Calculated properties

MgAl2Te4 (P-42m)
functional: LDA
electron band mass: 0.25 m₀

rhombohedral Bi2Te3, pressure: 3 GPa
functional: M06-2X
calculated minimum direct band gap: 3.051 eV
expt.: Bi2Te3 (R-3m) at ambient pressure: smallest direct gap = 0.18 eV

In2NiPd (Fm-3m)
functional: HSE06
lowest optical phonon frequency at Γ (imaginary shown as negative): 99.93 cm⁻¹

TiSc2N2 (R-3m)
functional: HSE06
remark: doubtful: it includes the strain energy of another functional's geometry
formation energy per atom: -1.6 eV per atom

TaRu5Si4 (P4/mmm), -0.75% biaxial strain in the (110) plane
functional: GGA-PBEsol
density of states within about 0.2 eV of the Fermi energy: 0.354 states/eV per atom
average in-plane stress (tensile positive): -3.223 GPa

BaCsBr3 (I4/mcm)
functional: HSE06
remark: doubtful
hole effective mass (harmonic mean over directions): 1.812 m₀

B4P2AsSb (Pmm2)
functional: GGA-PBEsol
average volume per atom: 13 Å3/atom

Zn3CaSeTe3 (R3m), (0001)-plane biaxial strain: -0.8%
functional: HSE06
calculated minimum direct band gap: 2.259 eV

L10 FePt (P4/mmm)
functional: LDA
magnetic moment: 1.6 μB/atom
expt.: net moment = 1.7 μB/atom

CdSr2O3 (Imm2)
functional: AM05
remark: doubtful: it includes the strain energy of another functional's geometry
formation energy per atom: -2.1 eV per atom

NaCl-type CsF
functional: GGA-PBEsol
modulus of rigidity (Hill average): 10.95 GPa
E_Hill: 28.81 GPa
c11: 50.34 GPa
c12: 13.80 GPa
c44: 7.68 GPa
VRH Poisson's ratio: 0.315
expt.: shear modulus = 9.61 GPa (NaCl structure, polycrystal, 298 K, Voigt-Reuss-Hill average of single-crystal constants, from single-crystal elastic constants), Young's modulus = 25.41 GPa (NaCl structure, polycrystal, 298 K, Voigt-Reuss-Hill average of single-crystal constants, from single-crystal elastic constants), C11 = 44.06 GPa (NaCl structure), C12 = 15.4 GPa (rocksalt), C44 = 7.75 GPa (300 K), Poisson's ratio = 0.323 (NaCl structure, polycrystal, 298 K, Voigt-Reuss-Hill average of single-crystal constants, from single-crystal elastic constants)

InZnCsBr4Cl2 (C2)
functional: PET-OMAD-S (machine-learned potential)
average volume per atom: 34 Å3/atom